Calculated properties

Q: What does DFT-PBEsol give for BiO$_2$ (P4$_2$/mnm) (started as Imma)?
A: The atomic volume is 15.4 Å^3/atom.
Experimentally, BiO2 (P21/m) has a volume of 23.80 Å³/atom (298 K, diffraction).

Task: estimate the DFT-PBE result for trigonal Te (P3121) (remark: doubtful).
Answer: compression modulus 24 GPa
As measured, it has a bulk modulus of 22 GPa (trigonal).

Q: What does PBE+D3(BJ) give for Ta2Pt2SSe7 (Pm) (+2.25% biaxial strain in the (001) plane, other dimensions held)?
A: The average distance from each atom to its closest neighbor is 2.511 Å, the shortest bond length from Pt to its first coordination sphere is 2.406 Å and the d$_{max}$ from Pt to its first coordination shell is 3.111 Å.

Q: What does DFT-PBE give for WMg (Cmmm) (+0.75% biaxial strain in the (001) plane)?
A: The calculated VBM–CBM gap is 0.00 eV.

Q: What does DFT-PBE give for TiZr$_2$HfS$_8$ (P$\bar{4}$m2)?
A: The atomic volume is 20.1 Å^3/atom.

Q: What does DFT (LDA) give for Al$_4$GaAs$_5$ (R3m) (-1.2% uniaxial strain along [0001])?
A: The atomic volume is 22.1 Å^3/atom.

Task: estimate the DFT-PBE result for Ni$_2$TeSe (P$\bar{6}$m2).
Answer: mass per unit volume 7.910 g/cc, average distance from each atom to its closest neighbor 2.570 Å, a 3.876 Å, c-axis lattice parameter 5.227 Å and ⟨d⟩ from the Ni site to its 8 NNs 2.597 Å

Task: estimate the DFT-PBEsol result for ordered Ba0.5Ca0.5NbO3 (#123) (-1% biaxial strain in the (001) plane).
Answer: atomic volume 12.9 Å^3/atom

Task: estimate the DFT-PBEsol result for TiSnBa$_2$O$_6$ (P4/mmm).
Answer: calculated VBM–CBM gap 2.38 eV

Task: estimate the HSE06@PBE result for ZnCdS$_2$ (P3m1).
Answer: calculated VBM–CBM gap 2.43 eV

Q: What does PBE+D3(BJ) give for MoSSe (P$\bar{3}$m1)?
A: The atomic volume is 18.4 Å^3/atom.

Task: estimate the DFT-PBE result for La4N2Se3 (Pnnm) (on the lattice of La4N2S3) (remark: without LO-TO splitting).
Answer: top zone-centre optical mode 510 cm⁻¹

Q: What does PBE+U give for CrZnCd$_3$O$_6$ (Cc)?
A: The largest single-site spin moment (m$_{max}$) is 2.170 μ_B.

Q: What does PW91 give for Cd$_3$SSe$_2$ (Cc) (remark: doubtful: it includes the strain energy of another functional's geometry)?
A: The total energy with respect to the Imm2-ordered phase is -0.318 meV atom⁻¹.

Q: What does PET-OMat-S (machine-learned potential) give for C14 Fe$_2$Hf (P6$_3$/mmc)?
A: The ΔH$_f$ is -0.30 eV/atom.

Q: What does PET-OMat-S (machine-learned potential) give for CsCl-type PdMn (-2% uniaxial strain along [001])?
A: The atomic volume is 15.2 Å^3/atom.
In experiments on unstrained PdMn (Pm-3m), the volume is 15.63 Å³/atom (diffraction).

Task: estimate the DFT (LDA) result for SrPbSe2 (R-3m).
Answer: lowest ω$_{opt}$(Γ) (< 0 if imaginary) 65.07 cm⁻¹

Task: estimate the DFT-PBE result for Sr2MnReBi4 (I-4m2) (remark: doubtful).
Answer: atomic volume 28.9 Å^3/atom

Q: What does DFT (LDA) give for CoAuLa$_2$Sb$_4$ (P$\bar{4}$m2) (+0.75% biaxial strain in the (001) plane)?
A: The D(E) averaged from about 0.2 eV below to about 0.2 eV above E$_F$ is 0.745 states/eV per atom, the electron spin polarization in an energy window around E$_F$ is -41.50 %, the largest single-site spin moment (m$_{max}$) is 1.231 μ_B, the E(ε) − E(0) is 0.898 meV atom⁻¹ and the mean biaxial stress (tension positive) is 0.727 GPa.

Q: What does DFT-PBEsol give for kieserite-type MgH2SeO5 (C2/c)?
A: The calculated smallest valence-to-conduction band gap at the same k-point is 3.681 eV.

Task: estimate the PET-OMat-S (machine-learned potential) result for TaW$_2$NbSi$_5$ (Cm).
Answer: ΔH$_f$ -0.26 eV/atom

Q: What does DFT-r2SCAN give for CaCH$_2$O$_3$Cl (C2/m)?
A: The atomic volume is 11.7 Å^3/atom.
When CaCH2O3Cl (C2/m) is measured, the volume is 11.88 Å³/atom (diffraction).

Q: What does DFT-PBE give for NiPd (Pmmn)?
A: The calculated VBM–CBM gap is 0.00 eV.

Task: estimate the RPBE result for PbYPS (P4/mmm).
Answer: lowest ω$_{opt}$(Γ) (< 0 if imaginary) 62.99 cm⁻¹